Calculated properties

WC run on tetragonal Fe2Ni in I4/mmm finished: electronic density of states near the Fermi level (within about 0.2 eV) = 0.806 states/eV per atom, avg. Fermi velocity vF = 3.546 10⁵ m/s, electron spin polarization in an energy window around EF = -6.49 %, maximum site-projected spin moment = 2.378 μ_B
PBE+D3(BJ) run on monoclinic MoReTe8W2 in Pm, P = 6 GPa finished: distance from rhenium to the furthest atom in its first coordination sphere = 2.866 Å, ΔV/V0 = -8.987 %
DFT-PBEsol run on HfVO4 in P21 (remark: doubtful) finished: maximum site-projected spin moment = 0.775 μ_B
HSE06@PBE run on cubic AgNa3O in Pm-3m finished: calculated direct gap Eg,dir = 1.383 eV
rev-vdW-DF2 run on monoclinic MoSe4Ta in P2/m finished: ⟨dNN⟩ (Mo site, 6-fold coordination) = 2.570 Å
MACE-MPA-0 (machine-learned potential) run on tetragonal ordered CsSrCl1.5Br1.5 in P-4m2 finished: frequency of the lowest Γ-point optical mode (negative values denote imaginary frequencies) = 18.40 cm⁻¹
DFT-PBE run on Co4Ge7Si in C2, -0.75% uniaxial strain along [100] finished: cell volume per atom = 14.3 Å³ per atom
GFN1-xTB (tight binding) run on rhombohedral AlB3N2P2 in R3m finished: elastic stiffness coefficient c44 = 98.54 GPa
DFT-r2SCAN run on rhombohedral AuLiO6Ta2 in R3 finished: calculated band-gap energy = 1.91 eV
MACE-MPA-0 (machine-learned potential) run on tetragonal WSi2 in I4/mmm, -3% uniaxial strain along [100] (remark: without LO-TO splitting) finished: highest-frequency Γ mode without LO–TO splitting = 414 cm⁻¹; vs measured: WSi2 (I4/mmm): highest zone-centre phonon 450 cm⁻¹ (film, Raman scattering)
HSEsol run on cotunnite-type ZrO2 in Pnma finished: calculated band-gap energy = 4.37 eV; vs measured: ZrO2 (phase not stated): band gap 5.8 eV (gate oxide)
DFT-PBEsol run on cubic SeSr in Fm-3m, strained +1.2% in shear between [001] and [110] finished: hole effective mass (harmonic mean over directions) = 0.394 mₑ